First-principles data

DFT-r2SCAN predicts that LaHO (F-43m) has a frequency of the highest optical mode at q = 0 neglecting LO–TO splitting of 951 cm^-1, a phonon frequency ω of the strongest Raman-active mode with 120 < ω < 400 cm⁻¹ of 265 cm^-1, an absolute Raman efficiency of the dominant line in the 120–400 cm⁻¹ window of 322.7 10⁻⁹ per cm and steradian, a total Raman dS/dΩ (non-LO modes, 120–400 cm⁻¹) of 322.7 10⁻⁹ per cm and steradian and an area of the dominant Raman band in the 120–400 cm⁻¹ window normalised to the whole-spectrum area of 52 %.
r2SCAN+D3 predicts that MgS2 (Ibam) has a frequency of the highest optical mode at q = 0 neglecting LO–TO splitting of 479 cm^-1, a ν (strongest Raman line) of 473 cm^-1, a differential Raman cross-section per unit volume of the most intense peak above 50 cm⁻¹ of 3832.5 10⁻⁹ per cm and steradian, an area of the strongest Raman peak normalized to the total area above 50 cm⁻¹ (LO phonons omitted) of 43 % and a combined scattering efficiency of all Raman peaks above 50 cm⁻¹ (longitudinal optical phonons omitted) of 9017.3 10⁻⁹ per cm and steradian.
DFT-r2SCAN gives CsPbF3 (R3c) a frequency of the highest optical mode at q = 0 neglecting LO–TO splitting of 410 cm^-1, a phonon frequency ω of the strongest Raman-active mode with 120 < ω < 400 cm⁻¹ of 158 cm^-1, an absolute Raman efficiency of the dominant line in the 120–400 cm⁻¹ window of 67.2 10⁻⁹ per cm and steradian, a total Raman dS/dΩ (non-LO modes, 120–400 cm⁻¹) of 123.1 10⁻⁹ per cm and steradian and an area of the dominant Raman band in the 120–400 cm⁻¹ window normalised to the whole-spectrum area of 20 %.
DFT-r2SCAN gives CaCl2F8 (P4/mcc) a frequency of the highest optical mode at q = 0 neglecting LO–TO splitting of 698 cm^-1, an absolute Raman efficiency of the dominant line in the 120–400 cm⁻¹ window of 87.3 10⁻⁹ per cm and steradian, a total Raman dS/dΩ (non-LO modes, 120–400 cm⁻¹) of 321.3 10⁻⁹ per cm and steradian and an area of the dominant Raman band in the 120–400 cm⁻¹ window normalised to the whole-spectrum area of 12 %.
DFT-r2SCAN gives As2BaHg2 (I4/mmm) a frequency of the highest optical mode at q = 0 neglecting LO–TO splitting of 106 cm^-1, a minimum optical vibrational frequency of 45 cm^-1 and a vibrational frequency of barium moving in phase with its own copies of 59 cm^-1.
Experiment gives Ca2MgWO6 (P21/c) a highest zone-centre phonon of 836 cm⁻¹ (powder, Raman). DFT-r2SCAN gives Ca2MgWO6 (R-3) a frequency of the highest optical mode at q = 0 neglecting LO–TO splitting of 854 cm^-1.
DFT-r2SCAN predicts that Cu2InO4Sc (R-3m) has a frequency of the highest optical mode at q = 0 neglecting LO–TO splitting of 737 cm^-1, a ν (strongest Raman line) of 399 cm^-1, a differential Raman cross-section per unit volume of the most intense peak above 50 cm⁻¹ of 85.8 10⁻⁹ per cm and steradian, a combined scattering efficiency of all Raman peaks above 50 cm⁻¹ (longitudinal optical phonons omitted) of 285.8 10⁻⁹ per cm and steradian and an area of the strongest Raman peak normalized to the total area above 50 cm⁻¹ (LO phonons omitted) of 30 %.
DFT-r2SCAN predicts that CsCuF5H (Ama2) has a frequency of the highest optical mode at q = 0 neglecting LO–TO splitting of 3145 cm^-1.
r2SCAN+rVV10 predicts that RbClF2 (R-3m) has a frequency of the highest optical mode at q = 0 neglecting LO–TO splitting of 460 cm^-1, a phonon frequency ω of the strongest Raman-active mode with 120 < ω < 400 cm⁻¹ of 154 cm^-1, an absolute Raman efficiency of the dominant line in the 120–400 cm⁻¹ window of 143.0 10⁻⁹ per cm and steradian, a total Raman dS/dΩ (non-LO modes, 120–400 cm⁻¹) of 143.0 10⁻⁹ per cm and steradian and an area of the dominant Raman band in the 120–400 cm⁻¹ window normalised to the whole-spectrum area of 50 %.
DFT-r2SCAN gives Li2RuSi (R-3m) a frequency of the highest optical mode at q = 0 neglecting LO–TO splitting of 491 cm^-1, a minimum optical vibrational frequency of 148 cm^-1 and an RMS phonon frequency of 338 cm^-1.
DFT-r2SCAN gives hexagonal H3O3Y a frequency of the highest optical mode at q = 0 neglecting LO–TO splitting of 3800 cm^-1, a strongest IR peak wavenumber of 167 cm^-1, a strength of the most intense infrared absorption line normalised to the summed strength of all lines of 44 %, a maximum IR mode intensity of 1377 km/mol per formula unit and a volume-normalised total infrared band strength of 51.80 km/mol per Å³.
As measured, ZnV2O6 (C2/m) has a highest zone-centre phonon of 914 cm⁻¹ (powder, Raman). r2SCAN+rVV10 predicts that brannerite-type ZnV2O6 (C2/m) has a frequency of the highest optical mode at q = 0 neglecting LO–TO splitting of 936 cm^-1, a phonon frequency ω of the strongest Raman-active mode with 700 < ω < 1400 cm⁻¹ of 936 cm^-1, an absolute Raman efficiency of the dominant line in the 700–1400 cm⁻¹ window of 2255.6 10⁻⁹ per cm and steradian, a total Raman dS/dΩ (non-LO modes, 700–1400 cm⁻¹) of 3219.7 10⁻⁹ per cm and steradian and an area of the dominant Raman band in the 700–1400 cm⁻¹ window normalised to the whole-spectrum area of 31 %.
r2SCAN+rVV10 gives BiAlSeCl4 (I-4) a frequency of the highest optical mode at q = 0 neglecting LO–TO splitting of 520 cm^-1, a phonon frequency ω of the strongest Raman-active mode with 120 < ω < 400 cm⁻¹ of 194 cm^-1, an absolute Raman efficiency of the dominant line in the 120–400 cm⁻¹ window of 300.9 10⁻⁹ per cm and steradian, a total Raman dS/dΩ (non-LO modes, 120–400 cm⁻¹) of 1130.2 10⁻⁹ per cm and steradian and an area of the dominant Raman band in the 120–400 cm⁻¹ window normalised to the whole-spectrum area of 11 %.
DFT-r2SCAN gives ClO3STl (P-3m1) a frequency of the highest optical mode at q = 0 neglecting LO–TO splitting of 1245 cm^-1.
r2SCAN+rVV10 gives H2O2Pb (C2/c) a frequency of the highest optical mode at q = 0 neglecting LO–TO splitting of 3555 cm^-1, a phonon frequency ω of the strongest Raman-active mode with 120 < ω < 400 cm⁻¹ of 356 cm^-1, an absolute Raman efficiency of the dominant line in the 120–400 cm⁻¹ window of 453.5 10⁻⁹ per cm and steradian, a total Raman dS/dΩ (non-LO modes, 120–400 cm⁻¹) of 589.9 10⁻⁹ per cm and steradian and an area of the dominant Raman band in the 120–400 cm⁻¹ window normalised to the whole-spectrum area of 25 %.
DFT-r2SCAN predicts that ilmenite-type NaNbO3 (R-3) has a frequency of the highest optical mode at q = 0 neglecting LO–TO splitting of 795 cm^-1, a phonon frequency ω of the strongest Raman-active mode with 700 < ω < 1400 cm⁻¹ of 729 cm^-1, an absolute Raman efficiency of the dominant line in the 700–1400 cm⁻¹ window of 396.4 10⁻⁹ per cm and steradian, a total Raman dS/dΩ (non-LO modes, 700–1400 cm⁻¹) of 396.4 10⁻⁹ per cm and steradian and an area of the dominant Raman band in the 700–1400 cm⁻¹ window normalised to the whole-spectrum area of 43 %.
DFT-r2SCAN predicts that Li8PtSr (Fm-3m) has a frequency of the highest optical mode at q = 0 neglecting LO–TO splitting of 477 cm^-1 and a minimum optical vibrational frequency of -60 cm^-1.
DFT-r2SCAN predicts that As4Ca3Y5 (R-3m) has a frequency of the highest optical mode at q = 0 neglecting LO–TO splitting of 218 cm^-1, a minimum optical vibrational frequency of 37 cm^-1 and a vibrational frequency of calcium moving in phase with its own copies of 82 cm^-1.
DFT-r2SCAN gives ClLa3O4 (P4/mmm) a frequency of the highest optical mode at q = 0 neglecting LO–TO splitting of 526 cm^-1.
DFT-r2SCAN predicts that BaO6SrTi2 (R3m) has a frequency of the highest optical mode at q = 0 neglecting LO–TO splitting of 805 cm^-1, a phonon frequency ω of the strongest Raman-active mode with 120 < ω < 400 cm⁻¹ of 248 cm^-1, an absolute Raman efficiency of the dominant line in the 120–400 cm⁻¹ window of 3502.2 10⁻⁹ per cm and steradian, a total Raman dS/dΩ (non-LO modes, 120–400 cm⁻¹) of 6552.8 10⁻⁹ per cm and steradian and a Raman peak area ratio A(strongest, 120–400 cm⁻¹)/A(total above 50 cm⁻¹) for non-LO modes of 42 %.
DFT-r2SCAN predicts that BaClN3 (P2_1/m) has a frequency of the highest optical mode at q = 0 neglecting LO–TO splitting of 2142 cm^-1, a phonon frequency ω of the strongest Raman-active mode with 120 < ω < 400 cm⁻¹ of 201 cm^-1, an absolute Raman efficiency of the dominant line in the 120–400 cm⁻¹ window of 275.7 10⁻⁹ per cm and steradian, a total Raman dS/dΩ (non-LO modes, 120–400 cm⁻¹) of 646.8 10⁻⁹ per cm and steradian and an area of the dominant Raman band in the 120–400 cm⁻¹ window normalised to the whole-spectrum area of 35 %.
DFT-r2SCAN gives B2Ru3Y (P6/mmm) a frequency of the highest optical mode at q = 0 neglecting LO–TO splitting of 603 cm^-1, a minimum optical vibrational frequency of 32 cm^-1 and a vibrational frequency of yttrium moving in phase with its own copies of 115 cm^-1.
DFT-r2SCAN predicts that Ba2GeHfO6 (Fm-3m) has a frequency of the highest optical mode at q = 0 neglecting LO–TO splitting of 760 cm^-1, a phonon frequency ω of the strongest Raman-active mode with 700 < ω < 1400 cm⁻¹ of 760 cm^-1, an absolute Raman efficiency of the dominant line in the 700–1400 cm⁻¹ window of 9.4 10⁻⁹ per cm and steradian, a total Raman dS/dΩ (non-LO modes, 700–1400 cm⁻¹) of 9.4 10⁻⁹ per cm and steradian and an area of the dominant Raman band in the 700–1400 cm⁻¹ window normalised to the whole-spectrum area of 10 %.
DFT-r2SCAN predicts that Cu2Te2Tl (I4/mmm) has a frequency of the highest optical mode at q = 0 neglecting LO–TO splitting of 176 cm^-1, a minimum optical vibrational frequency of 32 cm^-1 and a vibrational frequency of thallium moving in phase with its own copies of 28 cm^-1.
DFT-r2SCAN gives Ta2N3 (P-4m2) a frequency of the highest optical mode at q = 0 neglecting LO–TO splitting of 788 cm^-1, a minimum optical vibrational frequency of 132 cm^-1 and an RMS phonon frequency of 455 cm^-1.
DFT-r2SCAN predicts that F3K (R-3m) has a frequency of the highest optical mode at q = 0 neglecting LO–TO splitting of 476 cm^-1, a phonon frequency ω of the strongest Raman-active mode with 120 < ω < 400 cm⁻¹ of 188 cm^-1, an absolute Raman efficiency of the dominant line in the 120–400 cm⁻¹ window of 401.5 10⁻⁹ per cm and steradian, a total Raman dS/dΩ (non-LO modes, 120–400 cm⁻¹) of 401.5 10⁻⁹ per cm and steradian and an area of the dominant Raman band in the 120–400 cm⁻¹ window normalised to the whole-spectrum area of 47 %.
DFT-r2SCAN predicts that BCl4Tl (I4_1/a) has a frequency of the highest optical mode at q = 0 neglecting LO–TO splitting of 670 cm^-1.
DFT-r2SCAN predicts that ClKO4SZn (P4/n) has a frequency of the highest optical mode at q = 0 neglecting LO–TO splitting of 1178 cm^-1, a strongest IR peak wavenumber of 1097 cm^-1, a strength of the most intense infrared absorption line normalised to the summed strength of all lines of 55 %, a maximum IR mode intensity of 2205 km/mol per formula unit and a volume-normalised total infrared band strength of 29.68 km/mol per Å³.
DFT-r2SCAN predicts that Li2NiIrH6 (Fm-3m) has a frequency of the highest optical mode at q = 0 neglecting LO–TO splitting of 2097 cm^-1 and a minimum optical vibrational frequency of -54 cm^-1.
r2SCAN+rVV10 gives Cl3Sc (R-3) a frequency of the highest optical mode at q = 0 neglecting LO–TO splitting of 358 cm^-1, a phonon frequency ω of the strongest Raman-active mode with 120 < ω < 400 cm⁻¹ of 277 cm^-1, an absolute Raman efficiency of the dominant line in the 120–400 cm⁻¹ window of 201.3 10⁻⁹ per cm and steradian, a total Raman dS/dΩ (non-LO modes, 120–400 cm⁻¹) of 410.0 10⁻⁹ per cm and steradian and an area of the dominant Raman band in the 120–400 cm⁻¹ window normalised to the whole-spectrum area of 45 %.
DFT-r2SCAN gives ThCr2Si2-type Ir2Si2Y a frequency of the highest optical mode at q = 0 neglecting LO–TO splitting of 486 cm^-1, a minimum optical vibrational frequency of 109 cm^-1 and a vibrational frequency of yttrium moving in phase with its own copies of 134 cm^-1.
DFT-r2SCAN gives CdHNi3 (Pm-3m) a frequency of the highest optical mode at q = 0 neglecting LO–TO splitting of 607 cm^-1, a minimum optical vibrational frequency of 140 cm^-1 and a vibrational frequency of hydrogen moving in phase with its own copies of 603 cm^-1.